BaCu9Ge4 (I4/mcm): theory against experiment

Volume. Calculations give 14.67 Å³/atom with r2SCAN and 14.39 Å³/atom with PBEsol. In the lab it is 14.91 Å³/atom (diffraction).